Computed values

chromium indium nitride (Cr<sub>3</sub>InN<sub>4</sub>) in Pm-3m, No. 221 by DFT (PBE) (remark: not the ground state) => magnetic moment per atom 1.10 μB per atom
PbPS3, sheet, +4% biaxial strain in its plane by DFT (PBE) => average distance from each atom to its closest neighbor 2.257 angstrom, thickness excluding van der Waals radii 3.420 angstrom, shortest S nearest-neighbour distance 2.058 angstrom, distance from S to its farthest first-shell neighbor 2.058 angstrom
barium magnesium cadmium antimonide (BaMgCd<sub>4</sub>Sb<sub>4</sub>) in P2/m, No. 10 by DFT (PBE) => lowest optical phonon frequency at Γ (imaginary shown as negative) -38.99 1/cm
Co-Ag compound CoAg in P-6m2, No. 187, under uniaxial strain of -3.6% in the [1-100] direction by DFT (LDA) => magnetic moment per atom 0.82 μB per atom
PdPt<sub>3</sub>Ge<sub>2</sub>Si<sub>2</sub> in Pm, No. 6, -2.4% (001) biaxial strain by DFT (PBE) => lattice constant a 5.659 angstrom, b lattice parameter 3.541 angstrom, lattice constant c 6.279 angstrom, calculated density 11.79 g/cm³, average distance from each atom to its closest neighbor 2.465 angstrom, shortest Si nearest-neighbour distance 2.420 angstrom
thallium aluminum arsenide (TlAlAs<sub>2</sub>) in P4/mmm, No. 123, pressure: 1.5 GPa by DFT (r2SCAN) (remark: doubtful) => density of states within about 0.2 eV of the Fermi energy 0.371 states/eV per atom
Zr3GeO8 in P2/m by MACE-MPA-0 (machine-learned potential) => Hill-averaged shear modulus G<sub>H</sub> 83.70 GPa, E<sub>VRH</sub> 219.1 GPa, Poisson's ratio from the Hill-averaged bulk and shear moduli 0.309, v<sub>L</sub> (polycrystal) 7.568 km/s, transverse acoustic velocity v<sub>T</sub> in polycrystalline form 3.981 km/s, Θ<sub>D</sub> (elastic) 572.2 K
γ''-NbNi3 in I4/mmm by SevenNet-l3i5 (machine-learned potential) => average volume per atom 12.4 A^3/atom; vs lab value: volume = 12.14 Å³/atom (diffraction)
lithium niobium bismuth oxide (Li<sub>2</sub>NbBiO<sub>6</sub>) in R-3, No. 148, ε<sub>biax</sub> = +2.25% in the (0001) plane, all other strains zero by HSE06@PBE => theoretical minimum direct band gap 2.687 eV
InI3 in P21/c, -1.5% biaxial strain in the (001) plane by rev-vdW-DF2 => average volume per atom 42.2 A^3/atom
ordered Sn<sub>0.25</sub>Ge<sub>0.25</sub>Si<sub>0.5</sub>O<sub>2</sub> in Pmmm, No. 47, under uniaxial strain of +2.4% in the [010] direction by rSCAN => electron effective mass m* 0.32 m₀
niobium sulfide (NbS<sub>2</sub>), 2D sheet by DFT (PBE) (remark: without LO-TO splitting) => maximum zone-center phonon frequency (no LO-TO splitting) 391 1/cm
GeBi2Sb2Te7 in P3m1, +2% biaxial strain in the (0001) plane, other dimensions held by rev-vdW-DF2 => average distance from each atom to its closest neighbor 3.083 angstrom, shortest Sb nearest-neighbour distance 3.057 angstrom, distance from Sb to its farthest first-shell neighbor 3.232 angstrom
wurtzite MgO in P63mc, on the lattice of ZnO by PBE+D3 => Hill-averaged shear modulus G<sub>H</sub> 43.65 GPa, E<sub>VRH</sub> 117.2 GPa, C<sub>11</sub> 189.6 GPa, C<sub>12</sub> 106.2 GPa, C<sub>13</sub> 90.57 GPa; vs lab value: unstrained MgO (cubic, Fm-3m): Young's modulus = 320 GPa; unstrained MgO (periclase, Fm-3m): shear modulus = 129.4 GPa (298 K, Voigt-Reuss-Hill average)
Li-Sc compound LiSc in P4mm, No. 99 by r2SCAN+D3(BJ) => E<sub>form</sub> 0.12 eV atom⁻¹
zirconium platinum sulfide (ZrPtS<sub>4</sub>) in P2/m, No. 10, under uniaxial strain of +1.5% in the [010] direction by DFT (LDA) => theoretical minimum direct band gap 0.707 eV
cobalt hafnium silicide (Co<sub>2</sub>HfSi<sub>2</sub>) in I4/mmm, No. 139, ε<sub>biax</sub> = +2.4% in the (001) plane, all other strains zero by DFT (PBEsol) => average distance from each atom to its closest neighbor 2.377 angstrom, shortest Hf nearest-neighbour distance 2.917 angstrom, distance from Hf to its farthest first-shell neighbor 3.039 angstrom
AgCu5Pb2 in Amm2, on the lattice of AgCu5Sn2 by DFT (PBE) => density of states within about 0.2 eV of the Fermi energy 0.281 states/eV per atom
zinc chloride (ZnCl<sub>2</sub>) in Ibam, No. 72 by hybrid DFT (HSE06) => theoretical minimum direct band gap 5.642 eV
hafnium zirconium vanadium oxide (Hf<sub>2</sub>ZrVO<sub>8</sub>) in Cmmm, No. 65, -3.6% (001) biaxial strain by hybrid DFT (HSE06) => largest local spin magnetic moment μ<sub>spin</sub> 0.987 μ_B
aluminum arsenide (AlAs), +0.5% (001) biaxial strain by DFT (PBEsol) => harmonic mean of the directional hole effective masses 0.215 m₀, strain energy 0.379 meV/atom, avg. in-plane stress (+ = tension) 0.515 GPa
InSbSeTe2 in Imm2 by DFT (PBEsol) => average volume per atom 28.4 A^3/atom
half-Heusler TiPtSn, -1.5% (001) biaxial strain by DFT (PBEsol) => strain energy 5.855 meV/atom, avg. in-plane stress (+ = tension) -3.151 GPa
Sc5AlN6 in P31m by HSE03 => theoretical minimum direct band gap 1.608 eV
Rb<sub>2</sub>K<sub>2</sub>PCl in R-3m, No. 166 by DFT (PBEsol) (remark: doubtful: it includes the strain energy of another functional's geometry) => E<sub>form</sub> -0.71 eV atom⁻¹
BiSb3Se3Te3, sheet, +3% uniaxial strain in its plane, at right angles to a shortest lattice vector, other dimensions held by DFT (LDA) (remark: doubtful) => conduction band minimum below the vacuum level 5.20 eV
rutile (TiO<sub>2</sub>), +3% (001) biaxial strain by DFT (PBEsol) => harmonic mean of the directional hole effective masses 1.722 m₀; vs lab value: unstrained TiO2 (anatase, I41/amd): hole mass = 0.8 m_e (298 K)
beryllium zinc sulfide (BeZn<sub>3</sub>S<sub>4</sub>) in P3m1, No. 156 by DFT (LDA) => E<sub>form</sub> -0.95 eV atom⁻¹
HgB<sub>2</sub>CGe in Pmn2<sub>1</sub>, No. 31 by DFT (PBEsol) => average volume per atom 14.5 A^3/atom
MgLa2O4 in I4/mmm by DFT (PBEsol) => electron effective mass m* 0.55 m₀
AgGaBr4, sheet by hybrid DFT (HSE06) => theoretical energy band gap 2.64 eV
In<sub>2</sub>NCl, 2D sheet by GLLB-SC => theoretical minimum direct band gap 1.685 eV